When the iron nickel phosphide FeNiP [P4/nmm] is calculated with HSE06 hybrid DFT (remark: doubtful), the calculated VBM–CBM gap is 0.00 eV.
When MgLu2TiO6 [R-3] is calculated with PET-OMAD-S (machine-learned potential), the bulk modulus B_0 is 128 GPa.
We ran r2SCAN meta-GGA on intermetallic IrCu2 [P-3m1] and found that its formation energy from the elements is 0.06 eV/atom.
We ran HISS on intermetallic TiTaCu [P4/nmm] and found that its density of electronic states g(E) within roughly 0.2 eV on either side of the Fermi level is 0.780 states/eV per atom.
We ran mBJ on the potassium zinc lead oxide K2ZnPbO4 [P2/m] and found that its effective mass of electrons is 0.54 m₀.
Experiment gives Pd (Fm-3m) a volume of 14.75 Å³/atom (diffraction). We ran N12 on hcp palladium and found that its average volume per atom is 14.9 Å^3/atom.
We ran HSE06 hybrid DFT on PbZn3SSe3 [Cm] (in the HgZn3SSe3 lattice) and found that its calculated smallest direct gap is 2.413 eV.
When Al3B2Sb5 [R3m] is calculated with r2SCAN meta-GGA (remark: without LO-TO splitting), the highest Γ-point phonon frequency is 544 cm⁻¹.
In experiments on TiO2 (rutile, P42/mnm), the highest zone-centre phonon is 826 cm⁻¹ (Raman-active B2g mode). When titanium dioxide [R3m] is calculated with DFT-LDA (remark: without LO-TO splitting), the highest Γ-point phonon frequency is 754 cm⁻¹.
We ran HSE06 hybrid DFT on intermetallic Pt4Pd3In [I4/mmm] (remark: without LO-TO splitting) and found that its highest Γ-point phonon frequency is 206 cm⁻¹.
We ran r2SCAN+D4 on Sr4CdS5 [I4/mmm] (remark: doubtful: it includes the strain energy of another functional's geometry) and found that its formation energy from the elements is -2.14 eV/atom.
We ran DFT (PBEsol) on Be2SSe [P-4m2] (+2% (100) biaxial strain) (remark: without LO-TO splitting) and found that its highest Γ-point phonon frequency is 617 cm⁻¹.
When the titanium ruthenium boride TiRu3B [Pm-3m] is calculated with r2SCAN meta-GGA, the electron-phonon coupling parameter is 0.296 and the electronic MFP λ_e (T = 300 K) is 9.377 nm.
When intermetallic KRb3Sr4Bi4 [I4mm] (+3.6% (001) biaxial strain, out-of-plane dimension fixed) is calculated with r2SCAN meta-GGA, the E(ε) − E(0) is 11.46 meV per atom and the average in-plane normal stress (+ tensile, − compressive) is 0.993 GPa.
When SrAgBi (P63/mmc) is measured, the volume is 29.10 Å³/atom (diffraction). When intermetallic SrAgBi [P63/mmc] is calculated with optB88-vdW, the average volume per atom is 30.4 Å^3/atom.
When SrCaC2O6 [R-3] is calculated with MACE-MPA-0 (machine-learned potential), the bulk modulus B_0 is 68 GPa.